DFT results

LDA gives TiWRuAl [F-43m] an E_f of -0.16 eV atom⁻¹.

PBE gives ruthenium (Ru) (at 9 GPa) a theoretical E_gap of 0.00 eV. Experiment gives Ru (hexagonal, P63/mmc) at ambient pressure a band gap of 0 eV (a metal, no gap).

PBEsol gives orthorhombic AlGaNP [#25] a frequency of the lowest Γ-point optical mode (negative values denote imaginary frequencies) of 150.9 cm-1.

PBEsol gives tetragonal Hg₂Ir [#123] an elastic constant C33 of 243.6 GPa, an elastic constant C44 of 69.61 GPa, a Poisson's ratio (Hill) of 0.320, an aggregate compressional wave velocity VP of 3.592 km/s, an isotropic aggregate VS of 1.848 km/s and an elastic-constant Debye temperature TD of 222.8 K.

r2SCAN gives orthorhombic Ni₂ScSi₂ [#69] a theoretical E_gap of 0.00 eV.

r2SCAN predicts that CsCl-type RuSc has an average volume per atom of 16.3 Å3/atom. In experiments on it, the volume is 16.43 Å³/atom (diffraction).

GW (G0W0@PBE) gives trigonal AlBNP [#156] a theoretical smallest direct gap of 2.364 eV.

PBE gives A15 SbV₃ an average volume per atom of 15.0 Å3/atom. When SbV3 (Pm-3n) is measured, the volume is 14.71 Å³/atom (diffraction).

PBE predicts that ZrTaAl2 [P4/mmm] has a frequency of the lowest Γ-point optical mode (negative values denote imaginary frequencies) of 98.34 cm-1.

PET-OMAD-S (machine-learned potential) gives cubic MoRuSi [#216] a Hill shear modulus of 75.35 GPa, a Young's modulus E in the Hill approximation of 203.3 GPa, an elastic constant C11 of 301.2 GPa, an elastic constant C12 of 186.2 GPa, an elastic constant C44 of 90.28 GPa and a Poisson's ratio (Hill) of 0.349.

PBEsol predicts that NaInF2 [R-3m] has a B0 of 50 GPa.

PBE predicts that γ-MoC [P-6m2] (at 20 GPa) has a density of states within about 0.2 eV of the Fermi energy of 0.202 states/eV per atom, a Fermi-surface average of vF of 5.873 10⁵ m/s, a Drude plasma energy ħω_p averaged over directions of 4.390 eV, a basal-plane Drude plasma energy ħω_p of 4.548 eV, an unscreened plasma frequency along c of 4.056 eV and a (ρλ)_avg over directions of 15.91 10⁻¹⁶ Ω m².